* In4GaAlP6 (space group Cm), uniaxial strain ∥ [100]: +1.5%: HSE computed band gap 1.86 eV
* ScGa2AlO6 (space group R3), uniaxial strain ∥ [0001]: +1.2%: GLLB-SC (remark: doubtful) m_h* (harmonic average over directions) 2.599 mₑ
* LaCuGa2 (space group Cmmm), 9 GPa: r²SCAN volume per atom 18.6 Å^3/atom
* 2H-WSe2, ε_biax = -1% in the (0001) plane: rev-vdW-DF2 volume per atom 20.6 Å^3/atom [experiment: unstrained WSe2 (P63/mmc): volume = 20.15 Å³/atom (diffraction)]
* CoFe (space group Imma): MACE-MPA-0 (machine-learned potential) formation enthalpy 0.05 eV/atom
* PbB2GeO6 (space group R-3), ε_biax = +3% in the (0001) plane: GGA-PBEsol cell parameter a 4.950 Å, unit-cell edge length c 15.89 Å, density 5.872 g/cc, average distance from each atom to its closest neighbor 1.564 Å, minimum first-shell coordination distance d_min of B 1.391 Å, distance from boron to the furthest atom in its first coordination sphere 1.391 Å
* Pd3Fe2PtO8 (space group P-1): PBE+U volume per atom 11.6 Å^3/atom
* Sr2HfSnO6 (space group I4/m), ε_biax = -1.5% in the (001) plane: HSE06@PBE computed lowest direct band-gap energy E_dir 6.237 eV
* Y3Sc2InSb6 (space group P3m1): PET-OMAD-S (machine-learned potential) (remark: without LO-TO splitting) top zone-centre optical mode 224 cm⁻¹
* Sn4Se5Te3 (space group P3m1): DFT-LDA computed band gap 0.00 eV
* alpha-GeS: r2SCAN+rVV10 VRH shear modulus G 22.94 GPa, Young's modulus E in the Hill approximation 54.81 GPa, isotropic Poisson ratio (VRH) 0.194
* stannite-type CuZn2GaS4, uniaxial strain ∥ [001]: +1%: PBE+rVV10L m_h* (harmonic average over directions) 0.429 mₑ
* Zn2Cl3Br (space group P3m1): PBE+D3(BJ) m_h* (harmonic average over directions) 0.808 mₑ, VRH shear modulus G 11.73 GPa, Young's modulus E in the Hill approximation 30.42 GPa, elastic stiffness constant C11 71.85 GPa, elastic stiffness constant C12 31.09 GPa
* BiSb (space group P21/m), uniaxial strain ∥ [001]: -1%: GGA-PBE cell parameter a 4.777 Å, b 4.466 Å, unit-cell edge length c 6.459 Å, density 7.993 g/cc, average distance from each atom to its closest neighbor 2.992 Å, minimum first-shell coordination distance d_min of Bi 3.039 Å [experiment: unstrained BiSb (R-3m): density = 8.392 g/cm³ (284.15 K, specific gravity of Bi-Sb alloy)]
* K2NaAlF6 (space group Fm-3m), +1.5% biaxial strain in the (111) plane: GGA-PBEsol (remark: doubtful) m_h* (harmonic average over directions) 4.019 mₑ
* RuIr (space group Pm-3m): r2SCAN+rVV10 DOS within ~0.2 eV of E_F 1.136 states/eV per atom, mean Fermi velocity ⟨v_F⟩ 5.867 10⁵ m/s, spin polarization near the Fermi level -26.31 %, highest spin magnetic moment among all atomic sites 1.367 Bohr magnetons
* rock-salt BaS (space group Fm-3m): r²SCAN cell parameter a 6.443 Å, density 4.207 g/cc, average distance from each atom to its closest neighbor 3.221 Å [experiment: a = 6.388 Å (cubic, 298 K), density = 4.3 g/cm³ (cubic, 293 K)]
* Ti2Zn (space group I4/mmm), on the lattice of Hf2Zn: GGA-PBE DOS within ~0.2 eV of E_F 1.083 states/eV per atom, mean Fermi velocity ⟨v_F⟩ 2.414 10⁵ m/s, VRH shear modulus G 35.05 GPa, Young's modulus E in the Hill approximation 82.15 GPa, elastic stiffness constant C11 86.11 GPa, elastic stiffness constant C12 10.96 GPa
* MgCaO2 (space group Pmn21): GGA-PBEsol formation enthalpy -2.76 eV/atom
* TlKPb2I6 (space group P4/mmm): GGA-PBE computed lowest direct band-gap energy E_dir 1.171 eV
* rock-salt TiN, ε_biax = -1.5% in the (110) plane: GFN1-xTB (tight binding) volume per atom 9.0 Å^3/atom [experiment: unstrained TiN (Fm-3m): volume = 9.51 Å³/atom (diffraction)]
* MgCdZn2O4 (space group R3m), ε_biax = +2.25% in the (11-20) plane: GGA-PBEsol volume per atom 13.1 Å^3/atom
* NiPS3 (space group C2/m), -1% biaxial strain in the (001) plane: DFT-LDA (remark: doubtful: the gap is so narrow that the bands may be inverted) m_h* (harmonic average over directions) 0.666 mₑ
* Bi2CrIrO6 (space group P4mm): GGA-PBE (remark: doubtful) DOS within ~0.2 eV of E_F 0.141 states/eV per atom, spin polarization near the Fermi level 68.21 %
* Al4Te2SeS (space group P3m1), ε_biax = +3% in the (0001) plane: GW (G₀W₀@PBEsol) computed band gap 1.31 eV
* MnNiB2P2 (space group Pm): GGA-PBEsol volume per atom 10.6 Å^3/atom
* SnO (space group Pmn21), uniaxial strain ∥ [001]: +2%: revPBE+D3(BJ) (remark: doubtful: it relaxed to a cell whose proportions differ from the given one's by over 8%) volume per atom 17.8 Å^3/atom [experiment: unstrained SnO (P4/nmm): volume = 17.48 Å³/atom (diffraction)]
* Mg2PtCd (space group P63/mmc): GGA-PBEsol density 7.688 g/cc, average distance from each atom to its closest neighbor 2.692 Å, cell parameter a 4.657 Å, unit-cell edge length c 8.190 Å, Cd-site bond length averaged over the 3 nearest neighbours 2.689 Å
* Na3AgH4O4 (space group Cm): PBE+D3(BJ) (remark: doubtful: it includes the strain energy of another functional's geometry) formation enthalpy -1.12 eV/atom
* TaWO4 (space group P-421m), uniaxial strain ∥ [100]: -3%: PET-OMat-S (machine-learned potential) volume per atom 12.5 Å^3/atom
* Mg2SnGeO6 (space group R3): DFT-LDA density 5.472 g/cc, average distance from each atom to its closest neighbor 1.940 Å, cell parameter a 5.079 Å, unit-cell edge length c 13.69 Å, average distance from the Mg site to its first coordination shell 2.059 Å
* Fe2RhPtB4 (space group Pm): GGA-PBEsol Rh-site bond length averaged over the 7 nearest neighbours 2.235 Å